Simulation summary

Within PBEsol, Pt2AgGa (Fmmm) is found to have a volume of 15 Å³/atom. In2NiY (Cmcm, No. 63) was studied in r2SCAN, where its lattice constant a equals 4.304 Å, its lattice constant b equals 10.46 Å, its lattice constant c equals 7.315 Å, its density equals 7.605 g/cm³, its mean distance to the nearest neighbour equals 2.723 Å and its mean distance from Y to its 13 nearest neighbours equals 3.255 Å. Experiment gives it a = 4.315, b = 10.42, c = 7.3 Å (diffraction, on the paper's own axes). Within SG4, the (100) facet of Cu3Ir (P4/nmm, No. 129) (5.4 Å thick film) (remark: doubtful: it includes the strain energy of another functional's geometry) is found to have a surface energy of 2.3 J/m2. Within HSE06, Ga2In2Mg7 (C2/m, No. 12) is found to have a density of states within about 0.4 eV of the Fermi level of 0.311 states/eV per atom. The (100) facet of Ga6PAs5 (C2, No. 5) (17.9 Å thick film) was studied in PET-OMat-S (machine-learned potential), where its surface energy equals 0.5 J/m2. Mn3Ti2Te4 (Cm, No. 8) was studied in PBEsol (remark: doubtful), where its formation energy equals -0.3 eV/atom. A (110) film of Sc2NiGa (about 9 Å thick (on the ordered crystal's own axes)) was studied in HISS, where its calculated band gap equals 0.0 eV. A substitutional Ti impurity at the Al site (Ti(Al)) (site 2 of 3) in Al4CO4 (Cmc21, No. 36) (1/24 substitution) was studied in PBEsol, where its calculated widest gap near the Fermi level equals 3.392 eV and its calculated gap between filled and empty levels equals 0.000 eV. Sb substituting for Se in CuIn5S4Se4 (P-42m) (1 in 8) was studied in optB88-vdW (remark: doubtful: it includes the strain energy of another functional's geometry), where its substitution energy equals 1.5 eV. Within r2SCAN, a neutral Mo interstitial in Ca6MoO8 (Fm-3m) (30-atom cell) is found to have a density of states within about 0.4 eV of the Fermi level of 0.038 states/eV per atom, a spin polarisation near the Fermi level of 44.12 %, a net spin moment of the cell of 4 μB and a largest spin moment on one atom of 1.864 μB. Within r2SCAN, the (100) facet of CuYAs2 (I4/mmm, No. 139) (5.8 Å thick film) is found to have a density of states within about 0.2 eV of the Fermi level of 0.482 states/eV per atom. A neutral Ta-on-Ga antisite (Ta(Ga)) in TaGaO4 (I41md, No. 109) (48-atom supercell, referenced to the pure elements) was studied in r2SCAN, where its formation energy equals -1.3 eV. The (010) facet of Al5Fe6Mn (Cmmm, No. 65) (18.0 Å thick film) was studied in PBEsol, where its net magnetic moment equals 0.5 μB/atom. Within r2SCAN+rVV10, an atomically thin sheet of PtSnSe4 (C2/m, No. 12) (2 monolayers) is found to have an ionization energy of 5.7 eV. Within r2SCAN+rVV10, RhRuZr4 (P4/mmm, No. 123) is found to have a formation energy of -0.5 eV/atom. Within PBEsol, YbGa (Pm-3m) (remark: doubtful: two programs disagree under PBEsol) is found to have a density of states within about 0.2 eV of the Fermi level of 0.447 states/eV per atom, a mean Fermi velocity of 8.008 10⁵ m/s, an elastic constant C11 of 66.09 GPa, an elastic constant C12 of 37.24 GPa, a Poisson's ratio (Hill average) of 0.222 and a longitudinal speed of sound in a polycrystal of 3.108 km/s. Within r2SCAN, monoclinic BiBa2SbO6 is found to have a calculated band gap of 2.3 eV. A substitutional Bi impurity at the Sb site (Bi(Sb)) (8-fold site) in RbSb (P21/c, No. 14) (1/16 substitution) was studied in r2SCAN, where its substitution energy equals 0.2 eV. Within r2SCAN+SOC, Pt2Si3 (P63/mmc, No. 194) is found to have a density of states within about 0.4 eV of the Fermi level of 0.258 states/eV per atom. Mo9NbTa2 (Immm, No. 71) was studied in r2SCAN+SOC (remark: doubtful: it includes the strain energy of another functional's geometry), where its formation energy equals -0.1 eV/atom. The (101) surface of Cu2ZrF8 (I422) (9.4 Å film) was studied in PBEsol, where its largest spin moment on one atom equals 0.715 μB. Within PBEsol, the (100) facet of Sn2AgLa2 (P4/mbm, No. 127) (7.6 Å thick film) is found to have a work function of 2.9 eV. A neutral Cu-on-Ta antisite (Cu(Ta)) in CuTaGe2 (P4/nmm, No. 129) (32-atom supercell, referenced to the pure elements) was studied in PBEsol, where its formation energy equals 2.1 eV. Within r2SCAN, a neutral Co-site vacancy (V(Co)) (site 4 of 4) in Co12Hf2P7 (P-6, No. 174) (42-atom supercell, referenced to the pure elements) is found to have a formation energy of 0.7 eV. Within PBEsol, a neutral H interstitial (H(i)) in Ir3Ca2Si (R-3m, No. 166) (24-atom supercell, referenced to the pure elements) is found to have a formation energy of -0.2 eV. Within OFR2, a (001) film of Au2Cu (about 11 Å thick, with Ag for the outermost Au) is found to have a work function of 4.3 eV. A substitutional Ir impurity at the W site (Ir(W)) in tungstenite (WS2) (P63/mmc, No. 194) (1/8 substitution) was studied in r2SCAN+D3(BJ), where its calculated widest gap near the Fermi level equals 0.216 eV and its calculated gap between filled and empty levels equals 0.000 eV. Experimentally, undoped WS2 (P63/mmc) has a band gap of 1.4 eV (indirect, bulk). The (100) facet of MnMgRbCl6 (C2, No. 5) (13.0 Å thick film) was studied in HSE06, where its mean distance to the nearest neighbour equals 2.420 Å, its distance between the film's outermost nuclei equals 12.80 Å and its shortest distance between two atoms equals 2.216 Å. A neutral Sc vacancy (site 1 of 2) in Sc6O5 (C2/m) (33-atom cell) was studied in LDA, where its density of states within about 0.4 eV of the Fermi level equals 0.452 states/eV per atom. Within MACE-MPA-0+D3(BJ) (machine-learned potential), an atomically thin sheet of MgGeO3 (P21/m, No. 11) (2 monolayers) is found to have a cleavage energy of 0.5 J/m2. Within HSE06, a neutral Pb-site vacancy (V(Pb)) (site 3 of 3) in ordered PbSe0.6Te0.4 (Immm, No. 71) (30-atom supercell, referenced to the pure elements) (remark: doubtful: it includes the strain energy of another functional's geometry) is found to have a formation energy of 2.4 eV. The (100) facet of Al2Au2Zr (P4/nmm, No. 129) (6.1 Å thick film) was studied in PBEsol, where its density of states within about 0.2 eV of the Fermi level equals 0.667 states/eV per atom.